Computed values

rutile-type rhodium dioxide, +1.5% [110] uniaxial strain
functional: LDA
volume: 10.1 Å³/atom

CdZnO2 (P3m1)
functional: PBE
volume: 14.6 Å³/atom

Ag6ZnSn (Pmm2, orthorhombic), at 10 GPa
functional: PBEsol
volume: 15.8 Å³/atom

AgGaZr2O6 (P4/mmm, tetragonal)
functional: MACE-MPA-0 (machine-learned potential)
volume: 14.3 Å³/atom

β-pyrochlore CsOs2O6
functional: PBEsol
volume: 14.4 Å³/atom

AlBN2 (Pmm2, orthorhombic), at 2 GPa
functional: PET-OMat-S+D3(BJ) (machine-learned potential)
volume: 11.0 Å³/atom

CuAl3 (R-3m), +1.5% biaxial strain in the (11-20) plane
functional: PET-OMat-S (machine-learned potential)
volume: 15.2 Å³/atom

NbMoIr6 (P-6m2, hexagonal), at 2.5 GPa
functional: PBEsol
volume: 14.3 Å³/atom

RuNiGe2 (Pmn21, orthorhombic), -3% isotropic strain within the (010) plane
functional: PET-OMat-S+D3(BJ) (machine-learned potential)
volume: 13.7 Å³/atom

RbVCl3 (P63/mmc, hexagonal), +2.25% isotropic strain within the (0001) plane
functional: r²SCAN
volume: 27.5 Å³/atom
measured: unstrained RbVCl3 (P63/mmc): volume = 25.77 Å³/atom (diffraction)

Ga2AlAs3 (P3m1, trigonal)
functional: PBE
volume: 23.7 Å³/atom

W2Se3S (Cm)
functional: GFN1-xTB (tight binding)
volume: 18.3 Å³/atom

Ba2ZrTiO6 (P4/mmm, tetragonal), -1.5% isotropic strain within the (110) plane
functional: rigid-ion Morse (force field)
volume: 13.5 Å³/atom

InGaTe3 (R3c, rhombohedral)
functional: PBE
volume: 31.2 Å³/atom

CP2 (Pa-3, cubic)
functional: MACE-MPA-0 (machine-learned potential)
volume: 12.2 Å³/atom

YSc4GaN6 (Cmmm, orthorhombic), +1.6% isotropic strain within the (010) plane
functional: r²SCAN+rVV10
volume: 11.9 Å³/atom

ZrMoCSi (R3m, rhombohedral)
functional: r²SCAN
volume: 14.5 Å³/atom

TiSi5N8 (F-43m, cubic)
functional: PBEsol
volume: 8.7 Å³/atom

zirconium monocarbide (P63mc, hexagonal)
functional: SevenNet-0+D3(BJ) (machine-learned potential)
volume: 16.2 Å³/atom
measured: ZrC (Fm-3m): volume = 12.98 Å³/atom (298 K, diffraction)

Mo2Rh3 (P-3m1), at 10 GPa
functional: CHGNet 0.3.0 (machine-learned potential)
volume: 14.4 Å³/atom

MgZnO2 (R-3m), +2% uniaxial strain along [1-100]
functional: PBE
volume: 10.0 Å³/atom

AsI3 (R-3), +1.6% uniaxial strain along [1-100]
functional: rev-vdW-DF2
volume: 37.1 Å³/atom
measured: unstrained AsI3 (R-3): volume = 40.19 Å³/atom (diffraction)

PbSi4C7 (P-6, hexagonal), at 2 GPa
functional: GFN1-xTB (tight binding)
volume: 13.6 Å³/atom

TiTa2V5C4 (P3m1, trigonal), -3% isotropic strain within the (0001) plane
functional: PBEsol
volume: 11.1 Å³/atom